| Formula | Symmetry | Case | Method | Theoretical smallest direct gap [eV] | experiment |
|---|---|---|---|---|---|
| CaO$_6$SrTi$_2$ | Fm$\bar{3}$m | - | PBE | 1.869 | - |
| NbO$_4$Y | I$\bar{4}$m2 | +2.4% (100) biaxial strain | HSE06@PBE | 4.238 | unstrained NbO4Y (C2/c): band gap = 4.1 eV (powder, absorption edge and luminescence excitation) |
| ordered W$_{0.75}$Mo$_{0.25}$O$_3$ | Pmm2 | -4.5% (001) biaxial strain | HSE06@PBE | 1.894 | - |
| MgCd3Zn2O6 | Cm | +1.6% biaxial strain in the (001) plane, other dimensions held | PBE+D3(BJ) | 0.362 | - |